Calculated properties

crystal; symmetry; case; experiment; method; remark; result
TiGeSiO6; P2; uniaxially strained by -3.6% along [001]; -; PBE0; -; calculated smallest direct gap 6.802 eV
NaLiFe2Bi2; P4mm; -; -; GGA-PBE; doubtful; spin polarisation near the Fermi level 13.55 %
W2Mo2SSe7; P3m1; -; -; GGA-PBE; -; calculated band gap 0.54 eV
rutile titanium(IV) oxide; -; +3% shear deformation between [100] and [001]; -; LDA; -; "energy relative to the unstrained cell 3.515 meV/atom; shear stress 3.714 GPa"
Cr2MoN3; P-62m; P-62m configuration, 42% heteroatomic pairs; -; GGA-PBE; doubtful; volume 8.9 Å³ per atom
nickelous bromide (NiBr2); -; atomically thin sheet; -; PET-OMat-S (machine-learned potential); without LO-TO splitting; top optical phonon 203 cm⁻¹
rutile hafnium(IV) oxide; -; at 9 GPa; HfO2 (P21/c) at ambient pressure: volume 11.53 Å³/atom (diffraction); GGA-PBEsol; -; volume 12.0 Å³ per atom
ScPt2In3; R3m; -; -; PET-OMat-S (machine-learned potential); -; lowest optical phonon at the zone centre (negative if imaginary) 54.80 cm⁻¹
BeCd4Zn3Te8; Pm; +2% biaxial strain in the (100) plane; -; PBE+D3(BJ); -; hole mass (harmonic mean over directions) 0.283 m_e
lithium magnesium germanate (Li2MgGeO4); C2/m; -; -; GGA-PBEsol; -; energy of formation -2.21 eV per atom
Sb2SSeI2; -; atomically thin sheet, +1.5% in-plane biaxial strain; -; PBEsol+D3(BJ); -; ionization potential 5.85 eV
Zr4TaNbMo2N8; Fmm2; +1% biaxial strain in the (001) plane; -; GGA-PBEsol; -; calculated band gap 0.00 eV
Nb2W2S5Se3; P3m1; -; -; GGA-PBE; doubtful; density of states within about 0.4 eV of the Fermi level 0.373 states/eV per atom
LiNbO2S; Cc; -; -; LDA; -; calculated smallest direct gap 0.884 eV
Zn2SnGeO6; R3; -; -; GGA-PBEsol; -; hole mass (harmonic mean over directions) 2.612 m_e
Hf3ZrTiN5; Imm2; +4.5% shear deformation between [010] and [100]; -; GGA-PBE; -; "mean distance to the nearest neighbour 2.227 Å; shortest distance from Ti to its first shell of neighbours 2.187 Å; longest distance from Ti to its first shell of neighbours 2.252 Å"
MoSeTe; -; sheet; -; LDA; without LO-TO splitting; top optical phonon 331 cm⁻¹
WHfTe4; -; atomically thin sheet, +0.5% in-plane biaxial strain; -; SCAN; -; work function 5.23 eV
FePtPdNi; Pmmm; +2% uniaxial strain along [001]; -; GGA-PBE; -; "lattice constant a 3.653 Å; lattice constant b 3.826 Å; lattice constant c 3.943 Å; density 12.54 g/cm³; mean distance to the nearest neighbour 2.645 Å; shortest distance from Pd to its first shell of neighbours 2.645 Å"
PtPd; R-3m; -; -; GGA-PBE; -; "density of states within about 0.2 eV of the Fermi level 1.982 states/eV per atom; mean Fermi velocity 3.169 10⁵ m/s; Drude plasma energy (mean over directions) 7.255 eV; Drude plasma energy (in the basal plane) 7.439 eV; Drude plasma energy (along c) 6.871 eV; resistivity times mean free path, ρλ (mean over directions) 4.334 10⁻¹⁶ Ω m²"
BaSrZr2O6; Amm2; -; -; GGA-PBEsol; -; mean electron mass 0.51 electron masses
MgCr4O8; F-43m; opposite spins on successive (001) layers; -; AM05; doubtful: it includes the strain energy of another functional's geometry; energy relative to the ferromagnetic start 38.83 meV per Cr atom
iron diboride (FeB2); Pnma; (010) in-plane biaxial strain of -1%; unstrained FeB2 (P6/mmm): volume 8.12 Å³/atom (diffraction); r²SCAN; -; volume 7.0 Å³ per atom
Hf2W2N5; C2/m; -; -; optB88-vdW; -; density of states within about 0.2 eV of the Fermi level 0.203 states/eV per atom
Pb7S2Se5; Immm; -; -; GGA-PBE; -; volume 29.2 Å³ per atom
Mn3Pd5Ni6As7; P-6; -; -; GGA-PBE; -; net moment 0.25 μB per atom
Al2Se3; P61; -; Al2Se3 (α): density 3.91 g/cm³; GGA-PBEsol; -; "density 3.997 g/cm³; mean distance to the nearest neighbour 2.393 Å; lattice constant a 6.809 Å; lattice constant c 18.06 Å; mean distance from the Al site to its first shell of neighbours 2.467 Å"
HfTi2N3; I4/mmm; -; -; GGA-PBE; -; volume 10.4 Å³ per atom
CoNi3Si8; P4/mmm; -; -; LDA; -; density of states within about 0.4 eV of the Fermi level 0.222 states/eV per atom
MgPbCSe; R3m; -; -; MACE-MPA-0 (machine-learned potential); without LO-TO splitting; top optical phonon 446 cm⁻¹
AgMn3Fe2O8; R3m; at 3 GPa; -; RPBE; -; "density of states within about 0.4 eV of the Fermi level 0.553 states/eV per atom; spin polarisation near the Fermi level -88.54 %; largest spin moment on one atom 3.718 μB"
tetragonal PbTiO3; P4mm; -; Young's modulus 81 GPa (298 K), C11 237 GPa (tetragonal), C12 101 GPa (single crystal, Brillouin scattering), C13 70 GPa (tetragonal), C33 66 GPa (tetragonal); rev-vdW-DF2; -; "shear modulus (Hill average) 47.75 GPa; Young's modulus (Hill average) 119.6 GPa; elastic constant C11 244.2 GPa; elastic constant C12 102.0 GPa; elastic constant C13 72.62 GPa; elastic constant C33 51.64 GPa"